Computed values

optB88-vdW gives RbCN in Pmmn an effective mass of electrons of 1.06 mₑ.
PET-OMat-S (machine-learned potential) gives herzenbergite (SnS) (+2% [001] uniaxial strain) a volume of 26 Å^3/atom. When unstrained SnS (Pnma) is measured, the volume is 24.19 Å³/atom (diffraction).
r²SCAN gives Ti4TaV3Mn2 in Amm2 (+2% uniaxial strain along [100]) a theoretical band gap of 0.0 eV.
vdW-DF3-opt2 predicts that Pt2IrAg in Pmmm has a formation enthalpy of 0.1 eV atom⁻¹.
r²SCAN predicts that ZnC4H4S4 in C2 has a lowest zone-center optical phonon frequency (negative if imaginary) of 63.96 1/cm, an average high-frequency dielectric constant of 3.527 and an orientationally averaged refractive index in the long-wavelength limit of 1.878.
r²SCAN gives In4Ga3Sb3As4 in R3m a crystal density of 5.499 g cm⁻³, a mean NN distance of 2.600 Å, a lattice parameter a of 4.327 Å, a c of 74.51 Å and a mean distance d_avg of the 4 nearest atoms from the Sb site of 2.729 Å.
PBEsol+SOC predicts that Mn6SiGe2 in P-62m has a density of states within about 0.2 eV of the Fermi energy of 0.812 states/eV per atom, a largest atomic spin magnetic moment of 2.916 μ_B and a maximum absolute local orbital moment of 0.018 μ_B.
PBEsol gives CsRbLi4Bi2 in Pmm2 (remark: doubtful) a hole effective mass (harmonic mean over directions) of 0.172 mₑ.
PBEsol gives MgCdZnO3 in P3m1 (+0.75% [1-100] uniaxial strain) a theoretical band gap of 0.5 eV.
r²SCAN gives TaRh2Al in Fm-3m a formation enthalpy of -0.7 eV atom⁻¹.
r²SCAN predicts that BaCaW2S8 in I-4 has a formation enthalpy of -1.2 eV atom⁻¹.
MACE-MPA-0 (machine-learned potential) predicts that Zr4CdGa in I422 has a compression modulus of 89 GPa.
HSE06 gives Ta4FeCo in I422 (remark: without LO-TO splitting) an ω_max(Γ) of 277 1/cm.
r²SCAN gives Mn2B in I4/mcm ((100)-plane biaxial strain: -1%) (remark: without LO-TO splitting) an ω_max(Γ) of 653 1/cm.
PET-OMat-S+D3(BJ) (machine-learned potential) gives HfTi2S6 in R-3 (on the lattice of HfZr2S6) a lowest zone-center optical phonon frequency (negative if imaginary) of 33.02 1/cm.
r²SCAN+SOC predicts that MnIn2 in P4/mmm has a magnetic moment of 1.1 μ_B/atom.
r²SCAN+D3(BJ)-ATM predicts that AgGaI4 in I-4 (at 3 GPa) has a lowest zone-center optical phonon frequency (negative if imaginary) of 39.72 1/cm, an average high-frequency dielectric constant of 5.002, an orientationally averaged refractive index in the long-wavelength limit of 2.236 and a birefringence Δn (ne − no) of 0.018.
LDA predicts that Be3CdZn2Se6 in P3m1 has a volume of 20 Å^3/atom.
r²SCAN gives Ta3Ti3Ge2Si in P-62m (on the lattice of Zr3Ti3Ge2Si) a mean NN distance of 2.688 Å and a mean distance d_avg of the 11 nearest atoms from the Ta site of 2.994 Å.
r²SCAN+rVV10 predicts that MgVI4 in R-3m has a largest atomic spin magnetic moment of 2.684 μ_B.
HSE06+BSE predicts that CsHF in C2/m has a lowest direct exciton binding energy of 1.513 eV, an EX (lowest bright state) of 5.827 eV and a n(589 nm) with excitonic effects of 1.553.
r²SCAN gives LiYS2 in R3m a volume of 21 Å^3/atom.
Stillinger-Weber (force field) gives Zn2TeSe in P-4m2 a volume of 26 Å^3/atom.
HSE06 predicts that AuAlF6 in R-3 (remark: doubtful: a missing or small moment may come from starting with too little spin, or none) has a density of states within about 0.2 eV of the Fermi energy of 0.869 states/eV per atom.
PBEsol gives YZrInGa in P4mm an in-plane ρ0 × λ (⊥ c) of 10.10 10⁻¹⁶ Ω m², a ρλ along the c-axis of 23.82 10⁻¹⁶ Ω m², a ν (Hill average) of 0.292, a longitudinal sound speed in the polycrystalline material of 4.457 km/s, a polycrystalline transverse sound velocity of 2.417 km/s and a θD from the mean sound velocity of 289.3 K.
PBEsol predicts that In3GaAlAs5 in Imm2 has a lowest zone-center optical phonon frequency (negative if imaginary) of 43.80 1/cm, an orientation-averaged phonon thermal conductivity at room temperature of 13.05 W m⁻¹ K⁻¹ and a lattice thermal conductivity (κxx + κyy + κzz)/3 at room temperature with one isotope per element of 13.08 W m⁻¹ K⁻¹.
PBEsol gives In5Al2As4P3 in R3m a volume of 25 Å^3/atom.
LDA predicts that Pb4SSeTe2 in R-3m (remark: doubtful: the gap is so narrow that the bands may be inverted) has an effective mass of electrons of 0.10 mₑ.
LDA predicts that NaBaCaAgBr6 in R3 has a formation enthalpy of -1.9 eV atom⁻¹.
HSE06 gives Mg3MoP4 in Pmn21 (+1% uniaxial strain along [100]) a theoretical band gap of 1.2 eV.
r²SCAN+rVV10 gives CaLaLiS3 in C2/m a formation enthalpy of -2.2 eV atom⁻¹.
r²SCAN predicts that Ag2CdSnS4 in Pm (+4.5% [100] uniaxial strain) has a theoretical band gap of 0.0 eV.